With HSE06, we obtain for an ultrathin sheet of BiScSe2Te an ionization energy of 6.23 eV.

Calculations on AlB2P2As (space group #156) with PBE yield a formation energy of -0.15 eV/atom.

With GW (G0W0 from PBE), we obtain for HfGeO4 (space group #65) (fixed HfSnO4 cell) a calculated smallest direct gap of 1.728 eV.

Calculations on GeSiO4 (space group #4) with PBE yield a formation energy of -2.20 eV/atom.

Calculations on wurtzite MgTe (space group #186) with PBE0@PBE yield a calculated band gap of 3.91 eV. In experiments on MgTe (P63mc), the band gap is 3.49 eV (β, wurtzite, direct).

With PBE, we obtain for GaHfAs2F (space group #187) a formation energy of -0.89 eV/atom.

Calculations on TaWCSi (space group #160) with rSCAN yield a calculated band gap of 0.00 eV.

With rev-vdW-DF2, we obtain for RuTaTe4 (space group #10) a formation energy of -0.19 eV/atom.

Calculations on AlSn (space group #187) (-4.5% [0001] uniaxial strain) with WC (remark: doubtful) yield a mean Fermi velocity of 11.77 10⁵ m/s.

With r2SCAN, we obtain for La2Y2Si3 (space group #187) (under 1.5 GPa pressure) a density of states within about 0.2 eV of the Fermi level of 0.966 states/eV per atom.

With RPBE, we obtain for ScSi2VO8 (space group #119) a volume of 10.4 Å³/atom.

With r2SCAN, we obtain for Si2GeP4 (space group #11) a lattice constant a of 9.786 Å, a lattice constant b of 3.685 Å, a lattice constant c of 9.822 Å, a density of 2.713 g/cm³, a mean distance to the nearest neighbour of 2.242 Å and a β of the conventional cell of 119.1 °.

With PBE+U, we obtain for Gd2Mn3Ru (space group #40) a formation energy of -0.01 eV/atom.

With HSE06@PBE, we obtain for BaSrHf2O6 (space group P4/mmm) (-0.75% biaxial strain in the (001) plane) a calculated band gap of 5.46 eV.

Calculations on an ultrathin sheet of SnPt3Se8 with PBEsol yield a mean distance to the nearest neighbour of 2.520 Å, a height between the outermost atoms of 2.788 Å, a lattice constant a of 7.451 Å and a mean distance from the Pt site to its 6 nearest neighbours of 2.505 Å.

With LDA, we obtain for Si7C (space group #38) ((001) plane strained biaxially by -3.6%, remaining dimensions unchanged) a density of states within about 0.2 eV of the Fermi level of 0.120 states/eV per atom.

With PBE, we obtain for α-Zr a volume of 23.4 Å³/atom. As measured, it has a volume of 23.28 Å³/atom (diffraction).

Calculations on LaCo6Ni6B6 (space group #166) with PBE yield a calculated gap between filled and empty bands at the mesh's k-points, which can be wider than the band gap (0 if under 0.1 eV) of 0.00 eV.

Calculations on Zr2SiGe (space group #47) with PBE (remark: without LO-TO splitting) yield a highest zone-center phonon frequency of 316 cm-1.

Calculations on rutile-type WO2 with LAK (remark: doubtful: it includes the strain energy of another functional's geometry) yield a formation energy of -2.00 eV/atom. Experimentally, WO2 (P21/c) has a formation enthalpy of -589.6 kJ/mol, or -2.037 eV/atom (298 K, Kubaschewski thermochemical tables).

With SevenNet-0+D3(BJ) (machine-learned potential), we obtain for ZrSi2O6 (space group #21) (biaxially strained by +3.6% in the (001) plane) an energy relative to the unstrained cell of 13.06 meV/atom and a mean in-plane stress, positive in tension of 3.367 GPa.

Calculations on Mg3CuO4 (space group Pm-3m) with PBE yield a density of 4.353 g/cm³, a mean distance to the nearest neighbour of 2.122 Å, a lattice constant a of 4.245 Å and a mean distance from the Cu site to its 6 nearest neighbours of 2.122 Å.

Calculations on TlKMnF4 (space group #107) with CHGNet 0.3.0+D3(BJ) (machine-learned potential) yield a volume of 17.2 Å³/atom.

Calculations on W7Cr (space group #12) with PET-OMat-S (machine-learned potential) yield a bulk modulus of 283 GPa.

With HSE06@PBE, we obtain for HfZrGe2O8 (space group I-4) a calculated smallest direct gap of 6.238 eV.

Calculations on WSSe (space group #164) (under uniaxial strain of +2.4% in the [1-100] direction, other dimensions fixed) with GFN1-xTB (tight binding) yield a lowest optical phonon at the zone centre (negative if imaginary) of 20.92 cm⁻¹.

With SevenNet-l3i5 (machine-learned potential), we obtain for Hf2Zr3O10 (space group #166) (biaxially strained by +3% in the (0001) plane) an energy relative to the unstrained cell of 16.13 meV/atom and a mean in-plane stress, positive in tension of 7.475 GPa.

With PBEsol, we obtain for Gd2CoTiO6 (space group #225) a net magnetic moment of 1.43 μB/atom.

Calculations on GaAlN2 (space group #31) with PBE yield a shear modulus (Hill average) of 111.8 GPa, a Young's modulus (Hill average) of 278.8 GPa, a Poisson's ratio (Hill average) of 0.246, a Vickers hardness (empirical estimate) of 16.88 GPa and a longitudinal speed of sound in a polycrystal of 8.477 km/s.

With PBEsol, we obtain for Pt3PdGe2Si2 (space group Pm) a formation energy of -0.61 eV/atom.

Calculations on MnCoPtNi (space group #47) (biaxially strained by +3% in the (001) plane) with PBEsol yield a mean Fermi velocity of 2.694 10⁵ m/s and a largest spin moment on one atom of 3.104 μB.

With rev-vdW-DF2, we obtain for ZrSn3S3Se5 (space group #156) a density of 5.226 g/cm³, a mean distance to the nearest neighbour of 2.665 Å, a lattice constant a of 3.779 Å, a lattice constant c of 24.10 Å and a mean distance from the Zr site to its 6 nearest neighbours of 2.646 Å.